First-principles data

DFT (PBEsol) run on ZrCdCu in #187 finished: bulk modulus B_0 = 113 GPa
optB88-vdW run on PtGe in P4/nmm (remark: doubtful) finished: avg. Fermi velocity v_F = 7.401 10⁵ m/s
DSH run on PbSiS4 in #82 finished: calculated E_g^dir = 2.463 eV
rVV10+SOC run on iron monoboride (FeB) in #63 finished: total magnetic moment per atom = 0.72 μB per atom [measured: FeB (FeB type, Pnma): saturation moment per atom = 0.56 μB (bulk magnetic measurements)]
HSE06+D3 run on TeSe2 in C2 finished: calculated E_g^dir = 1.805 eV
HSE06 hybrid DFT run on V4C3O in #65 finished: cell volume per atom = 8.8 Å3/atom
DFT (PBEsol) run on Cu2HgTiTe4 in #121 finished: lowest zone-center optical phonon frequency (negative if imaginary) = 33.73 1/cm
HSE06 hybrid DFT run on FeAs2 in Pnnm, at 8 GPa (remark: doubtful: the k-points may have missed a band edge, or a crossing of bands) finished: calculated bandgap = 1.28 eV [measured: FeAs2 (marcasite, Pnnm) at ambient pressure: band gap = 0.2 eV (single crystal, electrical resistivity)]
r2SCAN meta-GGA run on Y3CuSe6 in #2 finished: enthalpy of formation = -1.58 eV/atom
HSE06 hybrid DFT run on AgNiP in #139 (remark: doubtful: it includes the strain energy of another functional's geometry) finished: enthalpy of formation = -0.16 eV/atom
HSE06 hybrid DFT run on CaAl in #63, lattice fixed to that of SrAl finished: average DOS within approximately ±0.2 eV of the Fermi level = 0.468 states/eV per atom, avg. Fermi velocity v_F = 6.275 10⁵ m/s
HSE12s run on wolframite-type nickel molybdate, +2% (010) biaxial strain, out-of-plane dimension fixed (remark: not the ground state) finished: calculated bandgap = 3.89 eV [measured: unstrained NiMoO4 (P2/c): band gap = 1.7 eV (polycrystal, 295 K, optical reflectance edge)]
HSE06 hybrid DFT run on MgZnO2 in R3m, +1.2% biaxial strain in the (10-10) plane finished: calculated bandgap = 3.17 eV [measured: MgZnO2 (alloy, P63mc): band gap = 4.5 eV (film)]
HSE06 hybrid DFT run on magnesium orthotitanate (Mg2TiO4) in #12 finished: calculated E_g^dir = 4.333 eV
r2SCAN meta-GGA run on Mg2Cd2HgTe5 in #160, under biaxial strain of -3.6% in the (0001) plane finished: strain-induced change in total energy = 20.70 meV atom⁻¹, average in-plane stress (σ_xx + σ_yy)/2 (tensile > 0) = -2.720 GPa
r²SCAN+D4 run on BaMg2As2O8 in #148, 1.5 GPa finished: calculated E_g^dir = 4.580 eV
MACE-MPA-0 (machine-learned potential) run on HfTiSi in #129, uniaxial strain ∥ [110]: +1.6% finished: strain-induced change in total energy = 3.342 meV atom⁻¹, uniaxial stress (tension positive) = 3.863 GPa
DFT (PBEsol) run on KInO2 in #166 finished: lowest zone-center optical phonon frequency (negative if imaginary) = 112.8 1/cm, average high-frequency dielectric constant = 3.969, zero-frequency electronic refractive index (directional average) = 1.992, optical anisotropy Δn (n_e − n_o) = -0.192
PBEsol+DMFT run on Ti3IrGa5 in #189 finished: calculated bandgap = 0.00 eV
DFT-LDA run on TiPd2 in #69 finished: average DOS within approximately ±0.4 eV of the Fermi level = 0.663 states/eV per atom
HSE06 hybrid DFT run on MgYIr2Ge2 in #164 (remark: without LO-TO splitting) finished: highest optical phonon frequency at Γ = 352 1/cm
HSE06 hybrid DFT run on MgZn3S2Se2 in R-3m finished: enthalpy of formation = -0.82 eV/atom
HSE06 hybrid DFT run on NiAs-type barium oxide finished: calculated bandgap = 3.83 eV [measured: BaO (rocksalt, Fm-3m): band gap = 4.0 eV]
HSE03 run on bismuth oxytelluride (Bi2O2Te) in #139 (remark: without LO-TO splitting) finished: highest optical phonon frequency at Γ = 397 1/cm
HSE06 hybrid DFT run on Sc3InN4 in Pm-3m, at 6 GPa finished: calculated bandgap = 1.38 eV
DFT (PBEsol) run on Al2Ga3P3Se3 in #6 finished: hole effective mass (harmonic mean over directions) = 0.597 m₀, Voigt–Reuss–Hill shear modulus = 32.14 GPa, E_VRH = 81.08 GPa, maximum zone-centre phonon frequency ω_max of the modelled cell = 439.2 1/cm, enthalpy of mixing ΔH_mix from the Pmm2 end members Ga5P3Se3 and Al5P3Se3 = -2.793 meV atom⁻¹, VRH Poisson's ratio = 0.261
PET-MAD-S 1.6 (machine-learned potential) run on cubic magnesium hexafluorozirconate finished: cell volume per atom = 15.9 Å3/atom
MN15-L run on GaBP2 in #156 finished: hole effective mass (harmonic mean over directions) = 0.348 m₀
DFT (PBEsol) run on lanthanum copper oxytelluride (LaCuOTe) in #129, lattice fixed to that of AcCuOTe (remark: doubtful) finished: ε_s = 25.5
r2SCAN meta-GGA run on Pd4Ag in #166 finished: average DOS within approximately ±0.2 eV of the Fermi level = 1.532 states/eV per atom
TM run on Ba2BO3Cl in #164 finished: cell volume per atom = 19.7 Å3/atom
HSE06 hybrid DFT run on Cr5Te in #65, 8 GPa finished: average DOS within approximately ±0.2 eV of the Fermi level = 0.307 states/eV per atom